DFT results

crystal & space group & case & method & remark & result & observed \\
\hline
AgInZrSe2S2 & Imma & - & r²SCAN & - & net spin moment 0.00 Bohr magnetons per atom & - \\
NiAs-type PtBi(10-10) slab & P63/mmc & - & r2SCAN+rVV10 & - & work function Φ 4.21 eV & - \\
Sr2IrTaO6 & P21/c & - & HSE & - & computed smallest valence-to-conduction band separation at the same k-point 3.18 eV; bandgap calculated with spin–orbit coupling (SOC) 3.02 eV & - \\
NaBC & P-6m2 & (0001) surface & r²SCAN & may be polar & γ_surf 1.75 J/m² & - \\
Ta2O5 & Pnma & - & HSE & - & computed smallest valence-to-conduction band separation at the same k-point 4.57 eV; bandgap calculated with spin–orbit coupling (SOC) 4.51 eV; density 5.88 g/cm³; energy above the convex hull of competing phases 33 meV/atom & Ta2O5 (Amm2): band gap 4.0 eV (powder, diffuse reflectance); Ta2O5 (phase not stated): band gap 4.0 eV (n-type); Ta2O5 (β (orthorhombic)): density 8.18 g/cm³ (296 K) \\
Ca2Pt2O7(111) slab & Fd-3m & - & RPBE & - & E_ad of Cl using RPBE -0.38 eV & - \\
GaAl2Te3 & C2/m & - & HSE06+D3 & - & volume per atom 29.3 Å3/atom & - \\
In2WO6 & P321 & - & r²SCAN & - & G-modulus 64 GPa; elastic modulus 170 GPa & - \\
LiBiTeSe & R3m & neutral Bi vacancy & r2SCAN+rVV10 & unsure & vacancy-induced change in total magnetic moment 0.00 Bohr magnetons & - \\
Sr2CoSb2 & I-42d & - & HSE & - & computed E_g 1.28 eV & - \\
Ac2Ni2Ga(100) slab & Immm & ISPIN = 1 & r²SCAN & - & γ_surf 0.74 J/m² & - \\
Mo2ZnN & P63/mmc & - & GGA-PBEsol & - & volume per atom 12.4 Å3/atom & - \\